Computed values

GdScS3 [Pnma] | r2SCAN meta-GGA | modulus of rigidity: 39 GPa | tensile modulus: 100 GPa
InSb3Te6 [R-3m], temperature: 300, doping: 20 | scattering in proportion to the density of states in r2SCAN with spin-orbit coupling | Seebeck coefficient at room temperature and an electron concentration of 10²⁰ cm⁻³ with a scattering rate proportional to the density of states: 2 uV/K | thermoelectric power for 10²⁰ holes/cm³ at room temperature in the DOS scattering model: 16 uV/K
Cu18Sc17AlO36 (copper scandium aluminum oxide) [P-3m1], (10-10) face | r2SCAN meta-GGA | surface energy per unit area: 0.91 J m-2
Tb2Pt9Ge3 (terbium platinum germanide) [C2/c], (10-1) face | r2SCAN meta-GGA | surface energy per unit area: 1.47 J m-2
Ag2MgGeO4 [I-4] | r2SCAN meta-GGA | density: 5.70 g/cm3 | decomposition energy ΔE_d (compound minus competing phases): 42 meV atom⁻¹ | cohesive energy per atom: 4.32 eV atom⁻¹
WRh4Zn3 [P4/mmm], neutral Zn vacancy | r2SCAN meta-GGA | change in net spin moment caused by a single vacancy: 0.00 μ_B
Al2Se3 [P-3m1] | r2SCAN+rVV10 | calculated band gap: 0.78 eV [experiment: Al2Se3 (defect wurtzite, P63mc): band gap = 3.1 eV (300 K)]
intermetallic Ti4TaAl3(112) surface [I4/mcm] | r2SCAN meta-GGA | surface energy per unit area: 2.10 J m-2
(XeF2)8(PF5)(IF5)7 [I4] | r2SCAN+rVV10 | cell volume per atom: 16.4 Å³ per atom
intermetallic ZrTiAl(10-10) surface [P6_3/mmc] | r2SCAN meta-GGA | work function Φ: 3.72 eV
ScPtP [Pnma] | r2SCAN meta-GGA | E_form: -1.35 eV atom⁻¹
Hf3TiC4 (hafnium titanium carbide) [Pm-3m], (100) face | RPBE (remark: on the HfC side of (100), next to C and Hf, at a higher saddle than the lowest, with the bond at 1.29 Å) | DFT-RPBE transition state energy for dissociative chemisorption of N2: 2.29 eV
HoFeSi3 (holmium iron silicide) [Cmmm] | r2SCAN meta-GGA | modulus of rigidity: 72 GPa | tensile modulus: 179 GPa
KMgAsO4 [P21], (10-1) surface | r2SCAN meta-GGA | surface energy per unit area: 0.59 J m-2
SrAu2Ge2 (strontium gold germanide) [I4/mmm] | r2SCAN meta-GGA | density: 9.70 g/cm3 | decomposition energy ΔE_d (compound minus competing phases): -7 meV atom⁻¹ | cohesive energy per atom: 3.79 eV atom⁻¹ | D(E_F): 0.30 per eV per atom [experiment: density = 9.89 g/cm³ (ThCr2Si2 type, X-ray density, X-ray diffraction)]
Tl2TiO3 (thallium titanium oxide) [Pnma], (101) face | r2SCAN meta-GGA | surface energy per unit area: 0.20 J m-2
intermetallic LaNiRhGa2(112) surface [P4/nmm] | RPBE | ΔE_H (RPBE): -0.695 eV | ΔE_ads(CO) at the RPBE level: -1.70 eV | E_ads(H) − E_ads(CO) (RPBE): 1.01 eV
Sc15VC8 (scandium vanadium carbide) [P3m1] | r2SCAN meta-GGA | density: 3.25 g/cm3 | decomposition energy ΔE_d (compound minus competing phases): 49 meV atom⁻¹ | cohesive energy per atom: 5.78 eV atom⁻¹ | D(E_F): 0.45 per eV per atom
In24CrSi11S36 [P1] | HSE06 hybrid DFT | calculated band gap: 1.12 eV
Be2Sn2AsP3 [C2] | r2SCAN meta-GGA | modulus of rigidity: 53 GPa | tensile modulus: 129 GPa
Cu3Pd13S7 (copper palladium sulfide) [R3m] | r2SCAN meta-GGA | modulus of rigidity: 42 GPa | tensile modulus: 115 GPa
Sc2PdGe (scandium palladium germanide) [Fm-3m] | r2SCAN meta-GGA | bulk elastic modulus: 107 GPa
germanium(IV) fluoride [I-43m] | HSE06 hybrid DFT | calculated minimum direct band gap: 8.14 eV
sanbornite (barium disilicate) | PBEsol ΔSCF, scaled to measurement | estimated position of the lowest-energy 4f–5d absorption of trivalent cerium: 4.09 eV
TiFeGe2 [Pbam], dilute P solute | r2SCAN meta-GGA | solution energy of P relative to its pure element: -0.84 eV | dissolution energy of phosphorus at saturation: 0.62 eV | P solute misfit volume ΔV: -4.9 Å3
ScIn2Se4 (scandium indium selenide) [R-3m] | r2SCAN meta-GGA | density: 4.98 g/cm3 | decomposition energy ΔE_d (compound minus competing phases): 106 meV atom⁻¹ | cohesive energy per atom: 3.74 eV atom⁻¹ | D(E_F): 0.56 per eV per atom
zinc blende beryllium polonide | r2SCAN+rVV10 | modulus of rigidity: 35 GPa | tensile modulus: 86 GPa
KLiTe (potassium lithium telluride) [P4/nmm] | HSEsol | E_form: -1.21 eV atom⁻¹
chalcopyrite AgAlSe2 [I-42d] | HSE06 hybrid DFT | formation energy E_f of the most favorable swap defect between two different elements: 1.85 eV
SrLaPt8B2 (strontium lanthanum platinum boride) [P6/mmm] | r2SCAN meta-GGA | bulk elastic modulus: 185 GPa
Fe2Ga [Pnma] | r2SCAN meta-GGA | E_form: -0.10 eV atom⁻¹
intermetallic LaMg11Ni [C2/m] | r2SCAN meta-GGA | magnetic moment: 0.00 μB per atom